First-principles data

Calculations on La$_2$AlGaSe$_6$ (P4/mmm, no. 123) with PBEsol yield a formation energy of -1.02 eV/atom.
Calculations on IrCo$_5$ (Cmmm, no. 65) (uniaxially strained by -3% along [100]) with PBEsol yield a density of states within about 0.2 eV of the Fermi level of 1.417 states/eV per atom, a spin polarisation near the Fermi level of -28.26 %, a largest spin moment on one atom of 1.542 μB, an energy relative to the unstrained cell of 5.948 meV/atom and a uniaxial stress, positive in tension of -5.661 GPa.
Calculations on AlNO$_4$ (I-4, no. 82) with r²SCAN (remark: doubtful: it includes the strain energy of another functional's geometry) yield a formation energy of -1.09 eV/atom.
Calculations on Al$_3$GaAs$_4$ (P-43m, no. 215) (under biaxial strain of -0.75% in the (111) plane) with GFN1-xTB (tight binding) yield a volume of 22.0 Å³/atom.
With PBEsol, we obtain for Ti$_4$TaC$_5$ (R-3m, no. 166) a density of states within about 0.2 eV of the Fermi level of 0.228 states/eV per atom.
With rev-vdW-DF2, we obtain for Ge4SSe2Te (Pm) a hole mass (harmonic mean over directions) of 0.541 m_e.
When SnCl2 (Pnma) is measured, a = 7.793, b = 4.43, c = 9.207 Å (diffraction, on the paper's own axes) and the density is 3.95 g/cm³ (given as specific gravity). Calculations on PbCl2-type tin dichloride with rev-vdW-DF2 yield a lattice constant a of 7.707 Å, a lattice constant b of 4.385 Å, a lattice constant c of 9.191 Å, a density of 4.055 g/cm³, a mean distance to the nearest neighbour of 2.738 Å and a shortest distance from Sn to its first shell of neighbours of 2.708 Å.
With PBE, we obtain for Al$_3$As$_2$PO$_{12}$ (C2, no. 5) (uniaxially strained by +0.8% along [001]) an electron effective mass of 0.65 m_e.